Calculations on half-Heusler MnNiSb [F-43m, No. 216] with MS2 yield a volume per atom of 16.7 A^3/atom. Experiment gives it a volume of 17.29 Å³/atom (diffraction).
Calculations on thorianite (ThO2) with r2SCAN meta-GGA yield a volume per atom of 14.7 A^3/atom. When it is measured, the volume is 14.63 Å³/atom (diffraction).
With r2SCAN+D3, we obtain for Pd2Al [Pnma] a volume per atom of 14.1 A^3/atom.
With AM05, we obtain for LiSrAlF6 [P-31c] a volume per atom of 13.0 A^3/atom.
With BLYP, we obtain for Ba3GeS5 [Pnma, No. 62] a volume per atom of 30.4 A^3/atom. Experiment gives it a volume of 27.49 Å³/atom (296 K, diffraction).
Calculations on BaB6 [Pm-3m, No. 221] with HSE06+D3 yield a volume per atom of 10.7 A^3/atom. Experimentally, BaB6 (Pm-3m) has a volume of 11.11 Å³/atom (diffraction).
With vdW-DF-cx, we obtain for YAu3 [Pmmn, No. 59] a volume per atom of 19.3 A^3/atom.
With DFT (PBEsol), we obtain for NbI5 [P-1, No. 2] a volume per atom of 37.2 A^3/atom. When it is measured, the volume is 37.95 Å³/atom (diffraction).
Calculations on CsH2PO4 [P21/m, No. 11] with PBE+D3 yield a volume per atom of 14.7 A^3/atom. Experimentally, CsH2PO4 (P21/m) has a volume of 14.67 Å³/atom (diffraction).
With B3LYP, we obtain for alpha-Nb2C [Pnma, No. 62] a volume per atom of 14.3 A^3/atom.
Calculations on Hg7InS6Cl5 [P-1] with BEEF-vdW yield a volume per atom of 28.8 A^3/atom. As measured, Hg7InS6Cl5 (P-1) has a volume of 25.02 Å³/atom (293 K, diffraction).
With vdW-DF2, we obtain for BaZnF4 [Cmc21, No. 36] a volume per atom of 16.1 A^3/atom. In the lab, it shows a volume of 14.81 Å³/atom (100 K, diffraction).
With optB86b-vdW, we obtain for orthorhombic perovskite SrHfO3 [Pnma, No. 62] a volume per atom of 13.7 A^3/atom.
With revPBE, we obtain for Sn4As3 [R-3m, No. 166] a volume per atom of 26.8 A^3/atom. In experiments on Sn4As3 (R-3m), the volume is 24.76 Å³/atom (diffraction).
With rev-vdW-DF2, we obtain for CrC6O6 [Pnma, No. 62] a volume per atom of 15.1 A^3/atom. As measured, CrC6O6 (Pnma) has a volume of 15.90 Å³/atom (diffraction).
Calculations on Ba3Cr2O8 [R-3m] with PBE+U yield a volume per atom of 16.1 A^3/atom. Measurements on it find a volume of 15.74 Å³/atom (diffraction).
Calculations on V2CAs MAX phase with r2SCAN+D3 yield a volume per atom of 11.6 A^3/atom.
Calculations on C15 GdAl2 with revPBE yield a volume per atom of 21.1 A^3/atom.
With revPBE+D3, we obtain for BaNd2CuO5 [P4/mbm, No. 127] a volume per atom of 14.6 A^3/atom. Experimentally, BaNd2CuO5 (P4/mbm) has a volume of 14.49 Å³/atom (diffraction).
Calculations on orthorhombic SiS2 [Ibam, No. 72] with RPBE (remark: it relaxed far from the starting structure) yield a volume per atom of 40.3 A^3/atom. In the lab, SiS2 (Ibam) shows a volume of 24.96 Å³/atom (diffraction).
With r2SCAN+D3, we obtain for zinc-blende BeS [F-43m] a volume per atom of 14.2 A^3/atom.
With r2SCAN0, we obtain for Laves phase RbBi2 a volume per atom of 36.9 A^3/atom.
Calculations on rock-salt NaF [Fm-3m] with DFT (PBEsol) yield a volume per atom of 12.4 A^3/atom. As measured, it has a volume of 12.49 Å³/atom (341 K, diffraction).
With r2SCANh, we obtain for hambergite (Be2(BO3)(OH)) a volume per atom of 8.2 A^3/atom. In experiments on it, the volume is 8.26 Å³/atom (diffraction).